First-principles data

- YScAl4N6 (Pm): DFT (PBE) effective mass of electrons 0.53 mₑ
- GaS (R-3m), ultrathin sheet, 4-layer-thick film: HSE06@PBE electron affinity 3.59 eV
- PtNiZn2 (Pmmm), (110)-oriented surface, 10.7 Å thick: DFT (PBEsol) specific surface energy 1.62 J/m2
- Fe2CoNi (Pmm2), Pt at the Ni position (next to 3 Co, 8 Fe and 1 Ni), site fraction 1/6: DFT (PBEsol) length of lattice vector a 3.476 Å, lattice parameter b 5.027 Å, c-axis length 7.574 Å, ⟨d⟩ from the doped site to its 12 NNs 2.549 Å, lattice volume change on a per-atom basis 2.326 %
- In3GaAs2Sb2 (Pm): DFT (PBEsol) length of lattice vector a 6.220 Å, lattice parameter b 5.603 Å, c-axis length 6.223 Å
- rutile CrO2 (P42/mnm): LAK density of electronic states g(E) within roughly 0.4 eV on either side of the Fermi level 0.218 states/eV per atom, spin polarization ratio near the Fermi energy 100 %, largest local magnetic moment (spin contribution) 2.312 μB
- TiGeO4 (Cmmm): HSE06 hybrid DFT calculated largest gap near EF 2.913 eV, calculated energy gap between occupied and unoccupied states 2.913 eV
- CrFeTe2 (P3m1): DFT (PBE) heat of formation 0.02 eV per atom
- ordered GeSe0.5Te0.5 (Cm), (010)-oriented surface, 10.1 Å thick: WC electron affinity 4.06 eV
- HgZnSSe (P3m1), (11-20)-oriented surface, 8.1 Å thick: HSE06@PBE electron affinity 4.21 eV
- Hf2Ti4C3N3 (C2): DFT (PBE) density of electronic states g(E) within roughly 0.4 eV on either side of the Fermi level 0.311 states/eV per atom
- Nb (Im-3m): DFT (PBE) density of electronic states g(E) within roughly 0.4 eV on either side of the Fermi level 1.405 states/eV per atom
- NbCoPb (F-43m), (110)-oriented surface, 10.6 Å thick: DFT-LDA ionisation energy 4.54 eV
- ordered Si0.5Ge0.5 (P3m1), neutral vacant Ge site (site 2 of 4), Ge-rich limit, 32-atom supercell: DFT (PBEsol) defect formation enthalpy ΔHf 2.97 eV
- Na5Ag3Se4 (P-43m): DFT (PBEsol) effective mass of electrons 0.09 mₑ
- PdF4 (I4_1md), (100)-oriented surface, 6.6 Å thick: HSE06@PBE ionisation energy 10.27 eV
- BaSrTiNbO6 (Pmmm): DFT-LDA (remark: doubtful: it includes the strain energy of another functional's geometry) mixing enthalpy with respect to P4/mmm Sr2TiNbO6 and P4/mmm Ba2TiNbO6 2.781 meV per atom
- PtSn4-type IrSn4, (001)-oriented surface, 6.3 Å thick: DFT (PBEsol) ⟨dNN⟩ 2.610 Å, geometric slab thickness excluding atomic radii 5.120 Å, shortest interatomic distance 2.581 Å
- ordered SnS1.25Se0.75 (R3m): HSE06@PBE calculated largest gap near EF 1.359 eV, calculated energy gap between occupied and unoccupied states 1.359 eV; vs experimental value: SnS1.25Se0.75 (alloy, P-3m1): optical gap 1.71 eV (300 K, piezoreflectance)
- MnBi2Se2Te2 (R-3m): DFT-LDA C13 32.71 GPa, C33 61.33 GPa, C44 33.64 GPa
- ScInAl4N6 (Cm): PET-OMAD-S+D3(BJ) (machine-learned potential) incompressibility 179 GPa
- CdCrSe2 (R3m): DFT (PBEsol) volume 25.6 Å³/atom
- InAl2As2Sb (Imm2), (100)-oriented surface, 8.4 Å thick: DFT-LDA calculated Eg (direct) 1.174 eV
- ordered Hf0.5Zr0.5O2 (I4_1/a), (110)-oriented surface, 5.4 Å thick: DFT (PBE) electron affinity 2.38 eV